Simulation summary

Task: estimate the HSE06+D3(BJ) result for an As_Se center (site 2 of 4) in SnHf2S2Se4 (space group P3m1) (1/16 substitution).
Answer: theoretical widest band gap in the vicinity of the Fermi level 0.620 eV and theoretical highest occupied to lowest unoccupied eigenvalue gap 0.000 eV

Q: What does r2SCAN+D3(BJ) give for a Lu_In center in hexagonal GaInO3 (1/6 substitution)?
A: The theoretical widest band gap in the vicinity of the Fermi level is 2.405 eV and the theoretical highest occupied to lowest unoccupied eigenvalue gap is 2.405 eV.
In experiments on undoped GaInO3 (β-Ga2O3 type, C2/m), the band gap is 3.3 eV (approximate).

Q: What does HISS give for a Br_S center in FeLiCsS2 (space group Cmme) (1/12 substitution)?
A: The theoretical widest band gap in the vicinity of the Fermi level is 2.082 eV, the theoretical highest occupied to lowest unoccupied eigenvalue gap is 2.082 eV, the total spin moment m_s of the cell is 23 Bohr magnetons and the max. atomic spin moment m_s is 3.571 Bohr magnetons.

Task: estimate the revPBE0 result for Ga2In5P4As3 (space group Cm).
Answer: theoretical widest band gap in the vicinity of the Fermi level 1.324 eV and theoretical highest occupied to lowest unoccupied eigenvalue gap 1.324 eV

Q: What does HSE06 hybrid DFT give for Hg11GaMg4Te16 (space group I-42m)?
A: The theoretical widest band gap in the vicinity of the Fermi level is 0.629 eV and the theoretical highest occupied to lowest unoccupied eigenvalue gap is 0.000 eV.

Q: What does HSE06 hybrid DFT give for LaGaSe2 (space group Pmn21)?
A: The theoretical widest band gap in the vicinity of the Fermi level is 2.172 eV and the theoretical highest occupied to lowest unoccupied eigenvalue gap is 2.172 eV.

Task: estimate the HSE06 hybrid DFT result for a Sb_Ge center in SnGe2SiO8 (space group P2/m) (1/8 substitution).
Answer: theoretical widest band gap in the vicinity of the Fermi level 3.253 eV and theoretical highest occupied to lowest unoccupied eigenvalue gap 0.000 eV

Task: estimate the HSE06 hybrid DFT result for VY2O5 (space group C2/c) (remark: doubtful).
Answer: theoretical widest band gap in the vicinity of the Fermi level 2.800 eV

Q: What does DD-RSH-CAM give for a V_S (q = 0) center in Ca3STe2 (space group P6_3/mmc) (supercell size: 36 atoms)?
A: The theoretical widest band gap in the vicinity of the Fermi level is 1.377 eV and the theoretical highest occupied to lowest unoccupied eigenvalue gap is 1.332 eV.

Q: What does GW (G0W0 from r2SCAN) give for a Sn_P center in InNa3P2O8 (space group C2/m) (1/8 substitution) (remark: doubtful)?
A: The theoretical widest band gap in the vicinity of the Fermi level is 3.035 eV.

Q: What does PBEsol+SOC give for stannite CCdTS?
A: The theoretical widest band gap in the vicinity of the Fermi level is 0.328 eV and the theoretical highest occupied to lowest unoccupied eigenvalue gap is 0.031 eV.
Experimentally, it has a band gap of 1.29 eV (stannite, direct).

Task: estimate the HSE06 hybrid DFT result for a Mg_Al center in Al2Ru (space group I4/mmm) (1/18 substitution).
Answer: theoretical widest band gap in the vicinity of the Fermi level 0.362 eV and theoretical highest occupied to lowest unoccupied eigenvalue gap 0.000 eV
In experiments on undoped Al2Ru (Fddd), the band gap is 0.3 eV (polycrystal, 95% dense, Arrhenius fit of resistivity above 500 K).